{"compound": "fluorite calcium fluoride", "method": "r2SCAN", "bulk modulus K [GPa]": 90, "measured": "bulk modulus = 86 GPa (from single-crystal elastic constants)"}
{"compound": "CePt3Si", "space_group": "P4mm", "method": "r2SCAN", "mass density [g cm⁻³]": 13.64, "ΔE vs. competing phases [meV per atom]": -59, "cohesive energy [eV per atom]": 6.29, "DOS(EF) [per eV per atom]": 0.83}
{"compound": "hexagonal Os₃Tc", "space_group": "P6₃/mmc", "method": "r2SCAN", "total magnetic moment per atom [μB/atom]": 0.00}
{"compound": "orthorhombic lithium cyanide (LiCN)", "space_group": "Pnma", "method": "AFQMC on cohesion (with the RPA's size correction)", "cohesive energy from auxiliary-field quantum Monte Carlo [eV per atom]": 5.08, "ratio of the correlation contribution to the total cohesive energy [%]": 33}
{"compound": "inverse spinel Ga₂FeO₄", "space_group": "Imma", "method": "r2SCAN+U", "maximum local magnetic moment [μB]": 3.44, "saturation magnetization [T]": 0.00, "min(E_non-FM) − EFM [meV per magnetic atom]": -22}
{"compound": "cubic silver tetracyanoborate (AgBC₄N₄)", "space_group": "P-43m", "method": "HSE06", "computed electronic band gap [eV]": 6.12}
{"compound": "Sb2O3", "space_group": "Fd-3m", "method": "r2SCAN", "mass density [g cm⁻³]": 5.37, "ΔE vs. competing phases [meV per atom]": -57, "cohesive energy [eV per atom]": 4.13, "measured": "density = 5.5 g/cm³ (senarmontite, specific gravity of mineral); Sb2O3 (phase not stated): cohesive energy = 4.0547 eV per atom (0 K)"}
{"compound": "half-Heusler SnPtZr", "method": "HSE06", "computed minimum direct band gap [eV]": 2.15}
{"compound": "Cr2C", "space_group": "Pbcn", "method": "PBEsol", "mass density [g cm⁻³]": 6.74, "ΔE vs. competing phases [meV per atom]": 32, "DOS(EF) [per eV per atom]": 0.82}
{"compound": "hexagonal Ca₃SbBO₃", "space_group": "P6₃/mmc", "method": "r2SCAN", "modulus of rigidity (G) [GPa]": 46, "tensile modulus [GPa]": 112}
{"compound": "rhombohedral Al₃Fe₇", "space_group": "R-3m", "method": "r2SCAN", "formation enthalpy [eV per atom]": -0.14}
{"compound": "cubic SrTe₂", "space_group": "Pa-3", "method": "r2SCAN+U+rVV10", "formation enthalpy [eV per atom]": -1.24}
{"compound": "orthorhombic Gd₂SrO₄", "space_group": "Pnma", "method": "HSE06", "total magnetic moment per atom [μB/atom]": 0.00}
{"compound": "tetragonal RhNi₂", "space_group": "I4/mmm", "method": "r2SCAN", "total magnetic moment per atom [μB/atom]": 0.85}
{"compound": "tetragonal AgPt₂Mg₄", "space_group": "I4/mmm", "method": "r2SCAN", "computed electronic band gap [eV]": 0.00}
{"compound": "A15 Mo3Pt", "space_group": "Pm-3n", "method": "r2SCAN", "cell volume per atom [Å³ per atom]": 15.5, "measured": "volume = 15.50 Å³/atom (diffraction)"}
{"compound": "SrWN3", "space_group": "P1", "method": "r2SCAN", "mass density [g cm⁻³]": 7.25, "ΔE vs. competing phases [meV per atom]": 51, "cohesive energy [eV per atom]": 5.65}
{"compound": "trigonal ThPtSe₂", "space_group": "P3m1", "method": "rev-vdW-DF2", "formation enthalpy [eV per atom]": -1.13}
{"compound": "orthorhombic V₂CaO₄", "space_group": "Fddd", "method": "r2SCAN+U", "total magnetic moment per atom [μB/atom]": 0.00}
{"compound": "triclinic Ba₃As₂O₆", "space_group": "P-1", "method": "r2SCAN", "bulk modulus K [GPa]": 52}
{"compound": "tetragonal Cd₂OS", "space_group": "I-42d", "method": "HSE06", "formation enthalpy [eV per atom]": -0.86}
{"compound": "(1 1 0)-oriented tetragonal ScAgBa₂O₄ surface", "space_group": "P4/mmm", "method": "r2SCAN", "remark": "may be polar", "surface energy γ [J/m2]": 1.76}
{"compound": "rhombohedral TiSnB₂O₆", "space_group": "R-3", "method": "AFQMC on cohesion (with the RPA's size correction)", "cohesive energy from auxiliary-field quantum Monte Carlo [eV per atom]": 6.163, "ratio of the correlation contribution to the total cohesive energy [%]": 35}
{"compound": "hexagonal titanium aluminum carbide 312 (Ti₃AlC₂)", "space_group": "P6₃/mmc", "system": "temperature: 300, doping: 20", "method": "scattering in proportion to the density of states in r2SCAN", "S (n-type, 10²⁰ cm⁻³, 300 K, τ ∝ 1/DOS) [μV K⁻¹]": 7, "Seebeck coefficient α at room temperature for 10²⁰ cm⁻³ hole doping with relaxation time τ ∝ 1/DOS [μV K⁻¹]": 9}